Simulation summary

O7Si2Ta2 (010) [Cmc21, #36] was studied in DFT (r2SCAN) (remark: the crystal distorts in a learned potential), where its E_vac − E_CBM (semilocal DFT) equals 4.59 eV and its semilocal IP equals 5.59 eV.
Within hybrid DFT (HSE06), Cu2Ga2SSe3 [C2, #5] is found to have a lowest antisite pair formation energy of 1.15 eV.
Within DFT (r2SCAN), Cu3Li2Zn (01-15) [R-3m, #166] is found to have a surface formation energy of 1.22 J/m2.
The (151) surface of Zr2Ni3 [Fdd2] (no spin) was studied in DFT (r2SCAN), where its surface formation energy equals 2.01 J/m2.
Within hybrid DFT (HSE06), O4SnZr [P2/c, #13] is found to have a calculated direct gap Eg^dir of 5.42 eV and a calculated band gap including spin-orbit coupling of 5.25 eV.
Within DFT (r2SCAN), the (001) surface of HfTaRe [Imma] is found to have a surface formation energy of 3.21 J/m2.
Within r2SCAN+U, the (10-1) surface of Ca2FeSbO6 [P21/c] is found to have an ionisation energy of 5.97 eV.
Within DFT (r2SCAN), Co3Y (110) [Cmcm, #63] is found to have a surface formation energy of 1.60 J/m2.
Within DFT (r2SCAN), CaGaZn3 [I4mm, #107] is found to have a calculated density of 5.45 g cm⁻³, an energy relative to competing phases of 22 meV atom⁻¹, a crystal binding energy relative to isolated atoms of 2.20 eV/atom and a total density of states (TDOS) at EF of 0.39 per eV per atom.
Within r2SCAN+rVV10, Cd3S2Se [Fdd2, #43] is found to have a rigidity modulus of 16 GPa and a Young's modulus E of 43 GPa.
Within DFT (r2SCAN), Cs2SrTe2 [Ibam, #72] (non-spin-polarized) is found to have an average volume per atom of 54.4 Å³ per atom.
Fe2GeO4 [Fd-3m, #227] was studied in hybrid DFT (HSE06), where its average volume per atom equals 10.7 Å³ per atom. Experimentally, Fe2GeO4 (Fd-3m) has a volume of 10.63 Å³/atom (diffraction).